First-principles data

Calculations on GaCo2Ge2 [P-3m1, no. 164] with PBEsol yield a volume per atom of 13.4 Å³/atom.
Calculations on cadmium metastannate (CdSnO3) [R3c, no. 161] with r2SCAN yield a volume per atom of 12.4 Å³/atom.
With r2SCAN, we obtain for PbPd2Lu2 [P4/mbm, no. 127] a volume per atom of 21.3 Å³/atom. In experiments on it, the volume is 21.07 Å³/atom (diffraction).
Calculations on KZn2Ta2F15 [R-3c] with r2SCAN yield a volume per atom of 15.1 Å³/atom.
With HSEsol, we obtain for Cd3Mg5TlSe9 [P1, no. 1] a volume per atom of 27.3 Å³/atom.
Calculations on sodium bismuth sulfide (NaBiS2) [R-3m, no. 166] with r2SCAN+rVV10 yield a volume per atom of 23.4 Å³/atom.
Calculations on barium metaniobate (BaNb2O6) [C2/m, no. 12] with r2SCANh yield a volume per atom of 15.6 Å³/atom. When BaNb2O6 (P21/c) is measured, the volume is 13.86 Å³/atom (diffraction).
Calculations on CdCa4O5 [I4/m, no. 87] with HSEsol yield a volume per atom of 13.2 Å³/atom.
With r2SCAN+rVV10, we obtain for bismuthinite (bismuth(III) sulfide) [Pnma, no. 62] a volume per atom of 25.1 Å³/atom. Experimentally, it has a volume of 24.91 Å³/atom (diffraction).
Calculations on L12 Pt3Sn [Pm-3m] with LDA yield a volume per atom of 15.8 Å³/atom. When it is measured, the volume is 16.00 Å³/atom (diffraction).
Calculations on AuCa [Cmcm, no. 63] with r2SCAN yield a volume per atom of 25.2 Å³/atom.
Calculations on Cu2TlO4 [I41/a, no. 88] with r2SCAN+U+rVV10 yield a volume per atom of 10.8 Å³/atom.